Calculated properties

* Hg2 O4 W1 (13-1) surface [C2/c, no. 15]: r2SCAN meta-GGA specific surface energy 0.34 J/m2
* Mg3Te2Se [Cc], interstitial K: the study of a defect (r2SCAN+rVV10, against HSE06's band edges) E_form (mid-gap Fermi level, growth conditions favoring the defect) 1.42 eV, midgap interstitial formation energy E_form relative to the elemental phase 0.36 eV
* In2 Ru3 W1 [Cmmm, no. 65]: r2SCAN meta-GGA E_form -0.03 eV/atom
* ordered InAs0.75P0.25 [P-43m, no. 215], carbon interstitial defect (C_i): r2SCAN+rVV10 (remark: may include the filling of a band) C–host binding energy for a single guest atom -4.28 eV
* K1 O4 Sr1 V1 [P212121, no. 19]: HSE06 hybrid DFT theoretical band-gap energy 5.50 eV
* Ga32Al15SbO72 [P3]: HSE06 hybrid DFT theoretical band-gap energy 2.62 eV
* Ta4SiC2 [Cmcm]: GGA-PBEsol E_form -0.64 eV/atom
* Mg4Nb2O9 [P-3c1]: HSE06 hybrid DFT theoretical direct gap E_g^dir 5.27 eV, theoretical E_gap with SO coupling 5.24 eV
* Rh2 Te2 V1 [Pnma, no. 62]: r2SCAN+rVV10 cell volume per atom 20.2 Å3/atom
* Mo1 Sc2 [Cmcm, no. 63]: r2SCAN meta-GGA density 4.87 g/cm³, energy relative to the most stable decomposition products 186 meV/atom, crystal binding energy relative to isolated atoms 4.38 eV/atom, electronic density of states at the Fermi level N(E_F) 1.06 per eV per atom
* C5 Nb2 Ta4 [C2/m, no. 12]: r2SCAN meta-GGA net spin moment 0.00 μ_B/atom
* ordered Cd0.8Zn0.2Te [I-4m2, no. 119]: r2SCAN+rVV10 net spin moment 0.00 μ_B/atom
* N6 Ti4 Zr1 [Cmcm, no. 63], oxygen interstitial defect (O_i): r2SCAN meta-GGA O–host binding energy for a single guest atom -0.43 eV, ΔV_rel(O_i) 17.7 Å3, difference in total cell magnetic moment (with minus without one interstitial O atom) 0.00 μ_B
* NiAs-type ScTe: r2SCAN meta-GGA E_form -1.34 eV/atom
* Co3 Si1 Y2 [R-3m, no. 166]: r2SCAN meta-GGA E_form -0.30 eV/atom
* Bi1 Sb3 Te6 [R-3m, no. 166], lithium interstitial defect (Li_i): the study of a defect (r2SCAN+rVV10, against HSE06's band edges) E_form (mid-gap Fermi level, growth conditions favoring the defect) 0.49 eV, midgap interstitial formation energy E_form relative to the elemental phase -1.16 eV
* Au1 Br6 Cs2 Pd1 [I4/mmm, no. 139]: r2SCAN+rVV10 incompressibility 31 GPa
* Ba1 Cu6 Ge2 S8 [Pbcm, no. 57]: HSE06 hybrid DFT theoretical direct gap E_g^dir 2.20 eV, theoretical E_gap with SO coupling 2.19 eV, density 4.67 g/cm³, energy relative to the most stable decomposition products -1 meV/atom
* N2 Si1 Ti3 [P63/mmc, no. 194]: GGA-PBEsol cell volume per atom 11.1 Å3/atom
* Ag1 Al24 Ti7 [P4/mmm, no. 123], compare: mixture: RPBE GGA-RPBE atomic volume 16.40 Å3/atom, RPBE enthalpy of formation ΔH_f at 0 K -0.329 eV/atom
* orthorhombic ZnGeN2 [Pna21, no. 33]: r2SCAN meta-GGA theoretical band-gap energy 2.23 eV [experimental value: band gap = 3.3 eV (orthorhombic)]
* Ca8 Li1 Mn15 Sb16 [Cm, no. 8]: r2SCAN+rVV10 elastic shear modulus 25 GPa, Young modulus 63 GPa
* zircon-type ZrSiO4: the study of doping limits (r2SCAN, against HSE06's band edges) E_C − E_F at the n-type doping limit 0.281 eV, lowest Fermi level attainable by p-type doping, referenced to the VBM 0.93 eV
* Li3BN2 [P42/mnm]: r2SCAN+rVV10 cell volume per atom 9.2 Å3/atom [experimental value: volume = 9.45 Å³/atom (diffraction)]
* K2 O3 Ti1 [Cmcm, no. 63], gap: HSE06, wavelength: 589, thickness: 500: an independent-particle absorption spectrum (r2SCAN, shifted to HSE06's gap) theoretical absorption onset relative to the band gap 0.03 eV, refractive index n (λ = 589 nm) 1.81, birefringence at 589 nm 0.071
* Nb1 Rh1 (111) surface [P2/m, no. 10]: r2SCAN meta-GGA specific surface energy 2.21 J/m2
* As3 Ba3 In1 [Pnma, no. 62]: r2SCAN meta-GGA density 5.24 g/cm³, energy relative to the most stable decomposition products -38 meV/atom, crystal binding energy relative to isolated atoms 3.67 eV/atom
* Ag7 Cu1 Ga8 S8 Se8 [P1, no. 1]: r2SCANh theoretical E_gap with SO coupling 1.74 eV, density 5.19 g/cm³, energy relative to the most stable decomposition products 13 meV/atom
* CaVSiO5 [P21/c]: r2SCAN+U cell volume per atom 11.3 Å3/atom
* Pr2BiTe [I41/amd]: r2SCAN+rVV10 elongation of the crystal's equilibrium form 1, flatness of the Wulff polyhedron 1.004, mean specific surface energy of the Wulff polyhedron 0.60 J/m2, E_form (5 nm NP) -1.301 eV/atom, Wulff crystal sphericity 0.81
* Bi1 Gd1 Se3 [R3m, no. 160]: r2SCAN+rVV10 elastic shear modulus 20 GPa, Young modulus 49 GPa
* Be1 Cd3 Te4 [P-43m, no. 215], neutral missing tellurium atom (V_Te), Te-rich: r2SCAN+rVV10 defect formation enthalpy ΔH_f 2.38 eV